Compound  Space group  Case  Method  Calculated Eg (direct) [eV]  experimental value
R-niobia  -  uniaxial strain ∥ [010]: +2%, transverse dimensions constant  DD-r2SCANH  5.080  unstrained Nb2O5 (orthorhombic, Pbam): band gap 3.5 eV
Zn3S2Te  P3m1  -1.5% biaxial strain in the (0001) plane, other dimensions held  HSE06 hybrid DFT  1.264  -
Al2B3N5  Imm2, no. 44  under an applied pressure of 3 GPa  HLE17  4.387  -
BaRuCdH6  Cm  -  HSE06 hybrid DFT  2.365  -
Ba3Ta2O8  R-3m  -  HSE06 hybrid DFT  6.138  -
Zn4O3S  I-42m, no. 121  under an applied pressure of 12 GPa  DD-r2SCANH  3.196  -
ordered Mg0.5Hg0.5Te  I-42d, no. 122  under an applied pressure of 3 GPa  HSE06 hybrid DFT  1.840  -
Sc2GaAl2N5  R3m, no. 160  -  DFT (PBEsol)  1.551  -
YVO4  I41/amd  at 1.5 GPa  HSE06 hybrid DFT  4.463  YVO4 (I41/amd) at ambient pressure: band gap 3.78 eV (optical absorption)
beryllium telluride  F-43m, no. 216  -  DSH  4.744  smallest direct gap 4.1 eV (zinc blende, 300 K, optical reflection)
Y3LuO6  P3m1, no. 156  with the lattice vectors of La3LuO6  optPBE-vdW  3.511  -
Ca2HfSe4  I4/mmm  -  r2SCAN meta-GGA  0.653  -